Computed values

Crystal  Space group  System  Functional  Remark  Result  lab value
ordered Hg$_{0.75}$Zn$_{0.25}$Te  Amm2, No. 38  neutral vacant Zn site, calculated in a cell of 32 atoms  DFT-HSE06  -  theoretical largest energy gap near the Fermi level 0.498 eV; theoretical energy gap between occupied and unoccupied states 0.000 eV  -
Sc2ZnO4  R3m  S substituting for O (site 2 of 4), 1 in 16  DD-RSH-CAM  -  theoretical largest energy gap near the Fermi level 5.335 eV; theoretical energy gap between occupied and unoccupied states 5.335 eV  -
YScAlInN$_{4}$  P2/m, No. 10  neutral Sc antisite on the Al site, calculated in a cell of 32 atoms  DD-RSH-CAM  -  theoretical largest energy gap near the Fermi level 2.510 eV; theoretical energy gap between occupied and unoccupied states 2.510 eV  -
ordered Ga$_{0.375}$Al$_{0.625}$P  Amm2, No. 38  -  r2SCAN+D3(BJ)  -  theoretical largest energy gap near the Fermi level 1.868 eV; theoretical energy gap between occupied and unoccupied states 1.868 eV  -
NaInP  C2/m, No. 12  Si incorporated on the P sublattice, site fraction 1/12  DFT-HSE06  -  theoretical largest energy gap near the Fermi level 0.673 eV; theoretical energy gap between occupied and unoccupied states 0.000 eV  -
Si$_{6}$C$_{5}$Ge  C222, No. 21  neutral Ge antisite on the Si site (3-fold site), calculated in a cell of 72 atoms  TASK  -  theoretical largest energy gap near the Fermi level 0.606 eV; theoretical energy gap between occupied and unoccupied states 0.606 eV  -
ordered CdS$_{0.5}$Se$_{0.5}$  Pmmn, No. 59  neutral S antisite on the Se site, calculated in a cell of 32 atoms  DFT-r2SCAN  -  theoretical largest energy gap near the Fermi level 0.283 eV; theoretical energy gap between occupied and unoccupied states 0.283 eV  -
K$_{2}$LiBO$_{3}$  C2, No. 5  -  DFT-HSE06  -  theoretical largest energy gap near the Fermi level 5.531 eV; theoretical energy gap between occupied and unoccupied states 5.531 eV  -
KScSeTe  R3m  -  rSCAN  -  theoretical largest energy gap near the Fermi level 1.183 eV; theoretical energy gap between occupied and unoccupied states 1.183 eV  -
Rb$_{2}$CaThSe$_{4}$  P2/m, No. 10  neutral vacant Rb site (site 1 of 2), calculated in a cell of 32 atoms  DFT-r2SCAN  -  theoretical largest energy gap near the Fermi level 2.606 eV; theoretical energy gap between occupied and unoccupied states 0.000 eV  -
HfSnPt$_{2}$S$_{8}$  P1, No. 1  neutral interstitial Cu atom, calculated in a cell of 24 atoms  HSE06+D3(BJ)  -  theoretical largest energy gap near the Fermi level 1.383 eV; theoretical energy gap between occupied and unoccupied states 0.000 eV  -
Rb$_{4}$HCl$_{3}$  Cmmm, No. 65  -  DFT-HSE06  -  theoretical largest energy gap near the Fermi level 4.709 eV; theoretical energy gap between occupied and unoccupied states 4.709 eV  -
ordered Cd$_{0.25}$Zn$_{0.75}$O  P$\bar{4}$3m, No. 215  S incorporated on the O sublattice, site fraction 1/16  DFT-HSE06  -  theoretical largest energy gap near the Fermi level 1.757 eV; theoretical energy gap between occupied and unoccupied states 1.757 eV  Cd0.25Zn0.75O (alloy, P63mc): band gap = 2.46 eV (film, near-band-edge luminescence)
CdHgZn$_{6}$Te$_{8}$  Cm, No. 8  neutral vacant Te site (site 2 of 8), calculated in a cell of 32 atoms  DFT-PBEsol  -  theoretical largest energy gap near the Fermi level 0.755 eV; theoretical energy gap between occupied and unoccupied states 0.755 eV  -
HfO2  Pca21  Mg substituting for Hf, 1 in 8  N12-SX  -  theoretical largest energy gap near the Fermi level 4.332 eV; theoretical energy gap between occupied and unoccupied states 1.402 eV; total spin moment m$_{s}$ of the cell 2 μB; highest spin magnetic moment among all atomic sites 0.665 μB  undoped HfO2 (phase not stated): band gap = 6.0 eV
PbGe$_{2}$Br$_{6}$  R$\bar{3}$m, No. 166  neutral Ge self-interstitial, calculated in a cell of 36 atoms  evGW0@PBEsol  doubtful  theoretical largest energy gap near the Fermi level 1.572 eV  -
Cu$_{2}$Ti$_{3}$O$_{8}$  C2/m, No. 12  neutral vacant Ti site (site 2 of 2), calculated in a cell of 26 atoms  WC  not the ground state; doubtful: the moment doesn't fit the electron count, so bands are partly filled on this k-mesh  theoretical largest energy gap near the Fermi level 1.609 eV; theoretical energy gap between occupied and unoccupied states 0.000 eV  -
CsAg$_{2}$Br$_{3}$  Cmcm, No. 63  Cl incorporated on the Br sublattice (4-fold site), site fraction 1/12  HSE06@PBE  -  theoretical largest energy gap near the Fermi level 3.364 eV; theoretical energy gap between occupied and unoccupied states 3.364 eV  -
Zn4Se3Te  Pmm2  Sb substituting for Te, 1 in 4  r2SCAN+D3(BJ)  doubtful: the moment doesn't fit the electron count, so bands are partly filled on this k-mesh  theoretical largest energy gap near the Fermi level 0.959 eV; theoretical energy gap between occupied and unoccupied states 0.000 eV  -
CuGa$_{3}$As$_{2}$Se$_{2}$  P$\bar{4}$m2, No. 115  Cd incorporated on the Cu sublattice, site fraction 1/4  DFT-HSE06  -  theoretical largest energy gap near the Fermi level 0.876 eV; theoretical energy gap between occupied and unoccupied states 0.000 eV  -
BiRhF$_{6}$  R$\bar{3}$, No. 148  Sb incorporated on the Bi sublattice, site fraction 1/4  HISS  -  theoretical largest energy gap near the Fermi level 4.356 eV; theoretical energy gap between occupied and unoccupied states 4.356 eV  -
Sc$_{2}$In$_{3}$AlN$_{6}$  P31m, No. 157  Si incorporated on the N sublattice (next to 3 In and 1 Sc), site fraction 1/18  DFT-HSE06  -  theoretical largest energy gap near the Fermi level 0.732 eV; theoretical energy gap between occupied and unoccupied states 0.000 eV; total spin moment m$_{s}$ of the cell 1 μB; highest spin magnetic moment among all atomic sites 0.187 μB  -
Sc$_{2}$InN$_{3}$  P4/mmm, No. 123  neutral vacant In site, calculated in a cell of 48 atoms  r2SCAN+D3(BJ)-ATM  -  theoretical largest energy gap near the Fermi level 0.561 eV; theoretical energy gap between occupied and unoccupied states 0.000 eV  -
clinoenstatite-type MgGeO$_{3}$  -  Ni incorporated on the Mg sublattice (site 1 of 2), site fraction 1/8  r2SCAN+rVV10  -  theoretical largest energy gap near the Fermi level 2.624 eV; theoretical energy gap between occupied and unoccupied states 2.624 eV  undoped MgGeO3 (Pbca): optical gap = 5.68 eV (polycrystal, 295 K, diffuse reflectance)